DFT results

Compound & Symmetry & System & Functional & Result & expt. \\
\hline
TaIrCo$_2$ & P4/mmm, no. 123 & P = 10 GPa & PBEsol & a-axis lattice constant 3.686 Å; unit cell dimension c 3.622 Å; theoretical density 16.57 g/cm^3; mean nearest-neighbour (NN) spacing 2.584 Å; distance from cobalt to the closest atom in its first coordination shell 2.584 Å; longest Co–neighbour distance in the first coordination sphere 2.606 Å & - \\
ordered GeS$_{0.5}$Se$_{0.5}$ & - & two-dimensional (2D) nanosheet & PBEsol & a-axis lattice constant 3.848 Å; length of lattice vector b 4.038 Å; mean nearest-neighbour (NN) spacing 2.443 Å; thickness between the outermost atoms 2.493 Å; distance from germanium to the closest atom in its first coordination shell 2.371 Å; longest Ge–neighbour distance in the first coordination sphere 2.640 Å & - \\
Na$_2$CaOF$_2$ & P4/mmm, no. 123 & under biaxial strain of +1% in the (001) plane & PBEsol & a-axis lattice constant 4.693 Å; unit cell dimension c 4.540 Å; theoretical density 2.326 g/cm^3; mean nearest-neighbour (NN) spacing 2.270 Å; distance from oxygen to the closest atom in its first coordination shell 2.270 Å; longest O–neighbour distance in the first coordination sphere 2.347 Å & - \\
CaZn$_2$ & P6/mmm, no. 191 & under biaxial strain of -1% in the (0001) plane & r2SCAN & a-axis lattice constant 4.393 Å; unit cell dimension c 3.855 Å; theoretical density 4.403 g/cm^3; mean nearest-neighbour (NN) spacing 2.753 Å; distance from zinc to the closest atom in its first coordination shell 2.537 Å; longest Zn–neighbour distance in the first coordination sphere 2.537 Å & - \\
AuIn & R-3m & - & PBEsol & a-axis lattice constant 3.622 Å; unit cell dimension c 11.39 Å; theoretical density 12.01 g/cm^3; mean nearest-neighbour (NN) spacing 2.824 Å & - \\
NiFe & R-3m, no. 166 & - & PBEsol & a-axis lattice constant 2.470 Å; unit cell dimension c 12.21 Å; theoretical density 8.845 g/cm^3; mean nearest-neighbour (NN) spacing 2.470 Å & NiFe (tetrataenite, P4/mmm): density 8.28 g/cm³ \\
ordered NiGe$_{0.5}$Si$_{0.5}$ & Pmm2, no. 25 & +1.5% [100] uniaxial strain & PBEsol & a-axis lattice constant 3.118 Å; length of lattice vector b 3.273 Å; unit cell dimension c 14.22 Å; theoretical density 7.487 g/cm^3; mean nearest-neighbour (NN) spacing 2.321 Å; distance from germanium to the closest atom in its first coordination shell 2.366 Å & - \\
gray antimony (Sb) & - & -0.75% [1-100] uniaxial strain & PBE & a-axis lattice constant 4.355 Å; unit cell dimension c 11.52 Å; theoretical density 6.379 g/cm^3; mean nearest-neighbour (NN) spacing 2.944 Å; distance from antimony to the closest atom in its first coordination shell 2.944 Å; longest Sb–neighbour distance in the first coordination sphere 3.420 Å & unstrained Sb (A7, R-3m): a = 4.307, c = 11.273 Å (299 K); unstrained Sb (R-3m): density 6.6 g/cm³ (293 K) \\
GaAl$_3$P$_2$As$_2$ & Pm, no. 6 & under biaxial strain of +2% in the (001) plane & PBE & a-axis lattice constant 5.721 Å; length of lattice vector b 4.055 Å; unit cell dimension c 7.873 Å; theoretical density 3.296 g/cm^3; mean nearest-neighbour (NN) spacing 2.420 Å; distance from phosphorus to the closest atom in its first coordination shell 2.392 Å & - \\
Ti$_2$PtNiSi$_4$ & Pm, no. 6 & - & PBE & a-axis lattice constant 5.921 Å; length of lattice vector b 2.959 Å; unit cell dimension c 6.639 Å; theoretical density 6.595 g/cm^3; mean nearest-neighbour (NN) spacing 2.453 Å; lattice angle β of the conventional cell 90.48 degrees & - \\
Sr$_3$Ge$_2$As$_4$ & P2$_1$/c, no. 14 & under biaxial strain of +1% in the (001) plane & PBEsol & a-axis lattice constant 7.669 Å; length of lattice vector b 18.60 Å; unit cell dimension c 7.402 Å; theoretical density 4.806 g/cm^3; mean nearest-neighbour (NN) spacing 2.671 Å; distance from strontium to the closest atom in its first coordination shell 3.096 Å & Sr3Ge2As4 (P21/c): a = 7.625, b = 18.514, c = 7.47 Å (diffraction structure determination, on the paper's own axes) \\
monoclinic gallium sesquisulfide & Cc, no. 9 & - & PBE & a-axis lattice constant 11.45 Å; length of lattice vector b 6.565 Å; unit cell dimension c 7.148 Å; theoretical density 3.400 g/cm^3; mean nearest-neighbour (NN) spacing 2.287 Å; lattice angle β of the conventional cell 121.1 degrees & a = 11.117, b = 6.404, c = 7.03 Å (powder, X-ray diffraction, on the paper's own axes), density 3.77 g/cm³ (monoclinic, wurtzite superstructure) \\
NiCuAl$_2$ & P4/mmm, no. 123 & under biaxial strain of +3.6% in the (001) plane & PBEsol & a-axis lattice constant 2.997 Å; unit cell dimension c 5.578 Å; theoretical density 5.841 g/cm^3; mean nearest-neighbour (NN) spacing 2.522 Å; distance from copper to the closest atom in its first coordination shell 2.566 Å; longest Cu–neighbour distance in the first coordination sphere 2.566 Å & - \\
V3CrO8 & Cmmm & +1% biaxial strain in the (001) plane & PBEsol & a-axis lattice constant 6.433 Å; length of lattice vector b 6.458 Å; unit cell dimension c 5.588 Å; theoretical density 4.761 g/cm^3; mean nearest-neighbour (NN) spacing 1.888 Å; distance from chromium to the closest atom in its first coordination shell 1.926 Å & - \\
CuZnSn2O6 & R3 & at 4 GPa & PBE & a-axis lattice constant 5.330 Å; unit cell dimension c 14.03 Å; theoretical density 6.671 g/cm^3; mean nearest-neighbour (NN) spacing 2.045 Å; distance from tin to the closest atom in its first coordination shell 2.050 Å; longest Sn–neighbour distance in the first coordination sphere 2.151 Å & - \\
Cs$_2$KCrO$_3$ & P2$_1$3, no. 198 & - & PBE+U & a-axis lattice constant 9.049 Å & - \\
VTaC$_2$ & P4/mmm, no. 123 & - & PBE & a-axis lattice constant 3.077 Å; unit cell dimension c 4.334 Å; theoretical density 10.36 g/cm^3; mean nearest-neighbour (NN) spacing 2.167 Å & - \\
ordered CdS$_{0.625}$Se$_{0.375}$ & Pm, no. 6 & -0.5% [001] uniaxial strain & LDA & a-axis lattice constant 6.774 Å; length of lattice vector b 4.158 Å; unit cell dimension c 14.31 Å; theoretical density 5.340 g/cm^3; mean nearest-neighbour (NN) spacing 2.517 Å; distance from selenium to the closest atom in its first coordination shell 2.585 Å & - \\
Rb$_2$CoC$_2$O$_6$ & Fdd2, no. 43 & - & PBE+U & a-axis lattice constant 12.17 Å; length of lattice vector b 17.94 Å; unit cell dimension c 6.745 Å & - \\
ordered W$_{0.5}$Mo$_{0.5}$Si$_2$ & C2/m, no. 12 & - & PBEsol & a-axis lattice constant 8.450 Å; length of lattice vector b 3.198 Å; unit cell dimension c 6.396 Å; theoretical density 8.139 g/cm^3; mean nearest-neighbour (NN) spacing 2.592 Å; lattice angle β of the conventional cell 112.2 degrees & - \\
SnGeSi$_4$N$_8$ & Pm, no. 6 & under biaxial strain of -2% in the (001) plane & PBE & a-axis lattice constant 7.727 Å; length of lattice vector b 2.976 Å; unit cell dimension c 8.011 Å; theoretical density 4.263 g/cm^3; mean nearest-neighbour (NN) spacing 1.762 Å; distance from germanium to the closest atom in its first coordination shell 1.836 Å & - \\
layered perovskite Sr2RuO4 & I4/mmm & - & PBE & a-axis lattice constant 3.883 Å; unit cell dimension c 12.91 Å; theoretical density 5.806 g/cm^3; mean nearest-neighbour (NN) spacing 2.132 Å & a = 3.86, c = 12.729 Å (100 K, diffraction), density 5.911 g/cm³ (K2NiF4 type) \\
ordered Mg$_{0.25}$Zn$_{0.75}$O & Pmm2, no. 25 & - & PBEsol & a-axis lattice constant 3.236 Å; length of lattice vector b 6.451 Å; unit cell dimension c 4.539 Å; theoretical density 4.985 g/cm^3; mean nearest-neighbour (NN) spacing 1.970 Å; distance from oxygen to the closest atom in its first coordination shell 1.961 Å & - \\
ordered In$_{0.5}$Al$_{0.5}$N & P3m1, no. 156 & under biaxial strain of +3% in the (0001) plane & PBEsol & a-axis lattice constant 3.415 Å; unit cell dimension c 10.62 Å; theoretical density 5.256 g/cm^3; mean nearest-neighbour (NN) spacing 1.987 Å; distance from indium to the closest atom in its first coordination shell 2.111 Å; longest In–neighbour distance in the first coordination sphere 2.202 Å & - \\
TiNi$_2$Au & Fm-3m, no. 225 & - & PBEsol & a-axis lattice constant 5.938 Å; theoretical density 11.49 g/cm^3; mean nearest-neighbour (NN) spacing 2.571 Å & - \\
ordered Ga$_{0.5}$Al$_{0.5}$P & P3m1, no. 156 & P3m1 ordering, 50% unlike pairs & PBE & a-axis lattice constant 3.884 Å; unit cell dimension c 25.55 Å; theoretical density 3.157 g/cm^3; mean nearest-neighbour (NN) spacing 2.381 Å & - \\
MnCoPt$_4$Al$_2$ & R-3m, no. 166 & P = 15 GPa & PBEsol & a-axis lattice constant 4.200 Å; unit cell dimension c 20.59 Å; theoretical density 15.02 g/cm^3; mean nearest-neighbour (NN) spacing 2.551 Å; distance from manganese to the closest atom in its first coordination shell 2.574 Å; longest Mn–neighbour distance in the first coordination sphere 2.575 Å & - \\
ordered Sc$_{0.875}$In$_{0.125}$N & P2/m, no. 10 & -2.4% [001] uniaxial strain & PBE & a-axis lattice constant 5.591 Å; length of lattice vector b 3.229 Å; unit cell dimension c 10.38 Å; theoretical density 4.865 g/cm^3; mean nearest-neighbour (NN) spacing 2.238 Å; distance from nitrogen to the closest atom in its first coordination shell 2.212 Å & - \\
Ag$_2$InSn & P-6m2, no. 187 & -0.75% [0001] uniaxial strain & PBE & a-axis lattice constant 3.330 Å; unit cell dimension c 9.229 Å; theoretical density 8.419 g/cm^3; mean nearest-neighbour (NN) spacing 2.982 Å; distance from silver to the closest atom in its first coordination shell 2.961 Å; longest Ag–neighbour distance in the first coordination sphere 3.330 Å & - \\
InNbS$_4$ & Cmmm, no. 65 & P = 6 GPa & PBE & a-axis lattice constant 8.270 Å; length of lattice vector b 8.597 Å; unit cell dimension c 3.587 Å; theoretical density 4.375 g/cm^3; mean nearest-neighbour (NN) spacing 2.428 Å; distance from indium to the closest atom in its first coordination shell 2.492 Å & - \\
Cu$_6$GaBi & P-6m2, no. 187 & under biaxial strain of +0.5% in the (0001) plane & PBE & a-axis lattice constant 5.703 Å; unit cell dimension c 4.182 Å; theoretical density 9.306 g/cm^3; mean nearest-neighbour (NN) spacing 2.593 Å; distance from bismuth to the closest atom in its first coordination shell 2.795 Å; longest Bi–neighbour distance in the first coordination sphere 2.851 Å & - \\
LiCaP & P-62m & +1% biaxial strain in the (0001) plane & PBEsol & a-axis lattice constant 6.978 Å; unit cell dimension c 4.090 Å; theoretical density 2.252 g/cm^3; mean nearest-neighbour (NN) spacing 2.748 Å; distance from lithium to the closest atom in its first coordination shell 2.625 Å; longest Li–neighbour distance in the first coordination sphere 3.267 Å & - \\